Q: What does HSE give for a two-dimensional structure of bismuth telluride [R-3m] (1L)?
A: The VBM depth below vacuum is 5.81 eV.
Measurements on Bi2Te3 (R-3m) find an ionisation energy of 5.3 eV (photoemission threshold).

Task: estimate the LDA result for the (010) surface of CuAl2 [Cmmm] (11.6 Å film) (remark: doubtful: it includes the strain energy of another functional's geometry).
Answer: γ_surf 1.33 J/m2

Q: What does LDA give for a neutral silicon antisite on the tellurium site (Si_Te) in chromium silicon telluride [R-3] (30-site supercell) (remark: doubtful: the moment doesn't fit the electron count, so bands are partly filled on this k-mesh)?
A: The total spin magnetic moment of the cell is 17.76 μB and the largest local magnetic moment (spin contribution) is 3.170 μB.

Task: estimate the PBE+D3(BJ) result for a two-dimensional structure of InGaSe3 [R3m] (2-layer stack) (remark: doubtful).
Answer: workfunction 6.15 eV

Q: What does GGA-PBE give for Ga substituting for Ti in TiO2-II [Pbcn] (12.5% Ga)?
A: The total spin magnetic moment of the cell is 0.974 μB and the largest local magnetic moment (spin contribution) is 0.180 μB.

Task: estimate the LDA result for the (110) surface of Fe2Ni [Cmme] (4.6 Å film) (remark: doubtful: it includes the strain energy of another functional's geometry).
Answer: γ_surf 3.26 J/m2

Q: What does r²SCAN give for a (110) thin film of potassium fluoride (~11 Å thick, outermost K replaced by Ag)?
A: The calculated band-gap energy is 2.47 eV.

Q: What does PET-OMat-S (machine-learned potential) give for the neutral molybdenum self-interstitial (Mo_i) in 2H-molybdenum disulfide (supercell of 24 atoms, under sulfur-rich conditions) (remark: doubtful: it includes the strain energy of another functional's geometry)?
A: The formation energy E_f is 4.13 eV.

Task: estimate the GGA-PBE result for a phosphorus dopant on a carbon site (P_C) (next to 6 Ti) in NbTi3C4 [R-3m] (substituted fraction x = 1/16).
Answer: electronic density of states near the Fermi level (within about 0.4 eV) 0.270 states/eV per atom

Task: estimate the PBEsol+D3 result for a (001)-oriented surface of cassiterite (tin dioxide) (8.0 Å thick film).
Answer: E_vac − E_CBM 5.86 eV
As measured, SnO2 (P42/mnm) has an electron affinity of 4.9 eV.

Q: What does GGA-PBE give for La2Sb [I4/mmm]?
A: The enthalpy of formation is -0.91 eV atom⁻¹.
In experiments on it, the formation enthalpy is -293.8 kJ/mol (300 K, direct-reaction isoperibol calorimetry).

Q: What does revPBE give for C15 HfNi2 [Fd-3m]?
A: The electronic density of states near the Fermi level (within about 0.4 eV) is 0.762 states/eV per atom.